Calculated properties

- SrZrN$_2$ (space group R$\bar{3}$m), (0001) in-plane biaxial strain of +1.2%: HSE a-axis length 3.403 Å, lattice constant c 17.63 Å, crystallographic density D$_x$ 5.826 g/cc, nearest-neighbor distance averaged over all atoms 2.376 Å, shortest center-to-vertex distance in the Sr coordination polyhedron 2.644 Å, distance from strontium to the furthest atom in its first coordination sphere 2.644 Å; vs expt.: unstrained SrZrN2 (R-3m): a = 3.373, c = 17.676 Å (powder X-ray diffraction)
- Mg$_3$Zn$_2$S$_5$ (space group I$\bar{4}$m2): r²SCAN (remark: doubtful: two programs disagree under PBEsol) softest optical mode frequency at q = 0 (negative if unstable) 61.98 cm^-1, optical anisotropy Δn (n$_e$ − n$_o$) -0.031
- KAu2PSe4 (space group I222), at 1.5 GPa: HSE volume 27.1 A^3/atom
- BaZnO$_2$ (space group Cmcm), (010) in-plane biaxial strain of +1%: r²SCAN κ$_l$,avg (300 K) 4.561 W/m·K, average lattice thermal conductivity of the isotopically pure crystal at 300 K 4.586 W/m·K
- TiRu4Zn2Ge (space group P4/mmm): r²SCAN electrical resistivity at 300 K 19.3 μΩ·cm
- chalcopyrite ZnSiP$_2$ (space group I$\bar{4}$2d), uniaxial strain ∥ [110]: -3%: r2SCAN+D3(BJ)-ATM static ε$_r$ 11.1; vs expt.: unstrained ZnSiP2 (I-42d): static permittivity 11.52 (average over crystal directions)
- In$_2$Bi$_2$Se$_5$ (space group P$\bar{3}$m1), (0001) in-plane biaxial strain of -4.5%: rVV10 strain energy 26.81 meV/atom, mean in-plane stress σ$_∥$ (positive = tensile) -3.423 GPa
- CaCu$_2$SiS$_4$ (space group I$\bar{4}$2m): WC electron effective mass 0.22 m₀